DFT results

Compound, Space group, Theory, Result, observed
K2NaLuF6, Fm-3m, HSE, theoretical E_g^dir 8.39 eV; theoretical E_g^SOC 8.14 eV; theoretical smallest direct gap including spin–orbit coupling (SOC) 8.14 eV, -
Ac2O6TiV, "P21/c, #14", HSE, theoretical E_g^dir 1.57 eV; theoretical E_g^SOC 1.57 eV, -
Cl4PRb, "C2/m, #12", HSE, theoretical E_g^dir 4.44 eV; theoretical E_g^SOC 4.41 eV, -
Ca6FNSn2, "Fm-3m, #225", HSE, theoretical E_g^dir 0.61 eV; theoretical E_g^SOC 0.49 eV; theoretical smallest direct gap including spin–orbit coupling (SOC) 0.49 eV, -
perovskite rubidium copper trifluoride, "I4/mcm, #140", HSE, theoretical E_g^dir 4.66 eV, -
Br8CsPuSn2, "P-1, #2", HSE, theoretical E_g^dir 3.02 eV, -
CrF6Mo, "R-3, #148", HSE, theoretical E_g^dir 4.08 eV, -
lithium aluminum selenide, "Pna21, #33", HSE, theoretical E_g^dir 4.17 eV; theoretical E_g^SOC 4.05 eV; theoretical smallest direct gap including spin–orbit coupling (SOC) 4.05 eV, "band gap 3.6 eV (powder, optical band gap)"